Computed values

Formula & Space group & System & observed & Theory & Remark & Result \\
\hline
Ag4RuO5 & P-1 & - & - & r2SCAN & - & volume 14 Å³ per atom \\
orthorhombic Al2FeGe & No. 63 & - & - & r2SCAN & - & volume 14 Å³ per atom \\
Co5AlSi2 & Immm & (010) surface & - & r2SCAN & - & surface energy 2.0 J/m² \\
Gd4Mo4O11 & Pbam & - & - & r²SCAN+U & - & bulk modulus 132 GPa \\
2H-CuFeO2 & - & - & - & r²SCAN+U & - & shear modulus 50 GPa; Young's modulus 136 GPa \\
tetragonal CsFeTe2 & No. 119 & - & - & HSE06 & - & calculated band gap 1.0 eV \\
tetragonal CuSi2W & No. 123 & - & - & r2SCAN & - & magnetic moment 0.0 μB per atom \\
NaCl-type CTh & - & - & bulk modulus 109 GPa & PBEsol & - & bulk modulus 140 GPa \\
Ti5Si2O & P21/m & - & - & r2SCAN & - & formation energy -1.2 eV per atom \\
monoclinic Cs5Fe3Ni2O10 & No. 9 & - & - & r²SCAN+U & - & bulk modulus 58 GPa \\
Ac5Rh2 & C2/c & - & - & r2SCAN & - & calculated band gap 0.0 eV \\
Sr2La2FeTi3SiN7 & P21/m & - & - & r2SCAN & - & formation energy -1.5 eV per atom \\
orthorhombic AuGaO5Pd2 & No. 47 & - & - & r2SCAN & - & magnetic moment 0.0 μB per atom \\
Ca3TiO5 & C2/m & - & - & r2SCAN & - & density 3.24 g/cm³; energy above competing phases 47 meV/atom; cohesive energy 6.10 eV/atom \\
tetragonal O9P2VZn2 & No. 108 & - & ordered moment 0.66 μB (for V, 1.5 K, neutron powder diffraction) & r²SCAN+U+rVV10 & - & largest atomic moment 0.72 μB; magnetisation 0.00 T; lead of parallel spins over the best other order -1 meV per magnetic atom \\
cubic FeHfNi4 & No. 216 & - & - & r2SCAN & - & largest atomic moment 3.23 μB; magnetisation 0.65 T; size of the spin polarisation at Fermi level 17 %; lead of parallel spins over the best other order 153 meV per magnetic atom \\
rhombohedral Cd4NiO5 & No. 166 & - & - & r²SCAN+U & - & energy above competing phases 43 meV/atom \\
orthorhombic Co5Ge3Ni & No. 62 & - & - & r2SCAN & the magnetic order is undecided & largest atomic moment 1.26 μB; magnetisation 0.53 T; size of the spin polarisation at Fermi level 26 %; lead of parallel spins over the best other order 2 meV per magnetic atom \\
1T-Se2V & No. 164 & - & - & r²SCAN+D4 & - & formation energy -0.8 eV per atom \\
rhombohedral Ge6Ni & No. 166 & - & - & r2SCAN & - & volume 19 Å³ per atom \\
L21 AlFe2Nb(311) & - & spin polarisation off & - & r2SCAN & - & surface energy 3.5 J/m² \\
tetragonal O7Tc2W & No. 119 & j: 0.9, double counting: following, bands: r2scan, kelvin: 600 & - & r²SCAN+DMFT at 600 K with J = 0.9 eV & - & magnetic ions' share of the states at the poorer edge of the gap by DMFT, taken as 0 if there is no gap or a wide band sets it 0.00 % \\
NiV2O6 & P21/c & - & - & r2SCAN & - & bulk modulus 130 GPa \\
Fr2RbScF6 & Fm-3m & - & - & r2SCAN & - & formation energy -3.5 eV per atom \\